Calculated properties

Formula  Symmetry  System  experiment  Method  Remark  Result
AgAlO₂ (silver aluminum oxide)  I4̄2d  -  AgAlO2 (3-layer polytype, R-3m): highest zone-centre phonon = 711 cm⁻¹ (powder, Raman)  vdW-DF  without LO-TO splitting  ω_max(Γ) 781 cm⁻¹
Cu₅Si (copper silicide)  P6̄2m  under uniaxial strain of -2% in the [112̄0] direction  -  PET-MAD-S 1.6 (machine-learned potential)  -  lowest optical phonon frequency at Γ (imaginary shown as negative) 128.3 cm⁻¹
Hf-V-Pt compound Hf₂V₃Pt  R3̄m  -  -  HSEsol+SOC  without LO-TO splitting  ω_max(Γ) 333 cm⁻¹
α-V2O5  Pmmn  -0.5% biaxial strain in the (001) plane  -  PBEsol  -  strain energy E_s 0.492 meV/atom; direction-averaged in-plane stress σ_ip (positive for tension) -1.232 GPa
Sc₂Te₃ (scandium telluride)  P2₁/m  -  -  PBEsol  -  modulus of rigidity (Hill average) 21.04 GPa; Young's modulus (Voigt–Reuss–Hill average) 52.50 GPa; Poisson's ratio (Voigt–Reuss–Hill average) 0.248; polycrystalline longitudinal sound velocity 3.393 km s⁻¹; transverse wave speed c_T in a polycrystalline solid 1.964 km s⁻¹; Debye temperature from elastic constants 211.8 K
SnAuAgIn  P42/mmc  -  -  HSE06  -  ΔH_f 0.01 eV/atom
Hf₃ScN (hafnium scandium nitride)  Cmcm  -  -  HSE12  -  V/N 18.6 Å³/atom
MgRh2O6  P-31m  -  -  r2SCAN  -  elastic constant C33 151.0 GPa; elastic constant C44 80.02 GPa; Poisson's ratio (Voigt–Reuss–Hill average) 0.284; polycrystalline longitudinal sound velocity 6.288 km s⁻¹; transverse wave speed c_T in a polycrystalline solid 3.453 km s⁻¹; Debye temperature from elastic constants 521.7 K
Li₄Si₂SeS₅  P1  -  -  LDA  doubtful  harmonic mean of the directional hole effective masses 1.514 m_e
Cr₆PdPtN₂ (chromium palladium platinum nitride)  Fm3̄m  -  -  r2SCAN  -  lowest optical phonon frequency at Γ (imaginary shown as negative) -89.32 cm⁻¹
Hg₃SeTe₂  Imm2  -  -  PET-OMAD-S+D3(BJ) (machine-learned potential)  -  V/N 31.4 Å³/atom
ordered Cd₀.₇₅Zn₀.₂₅Te  Pm  -  -  PBEsol  -  Debye temperature from elastic constants 170.6 K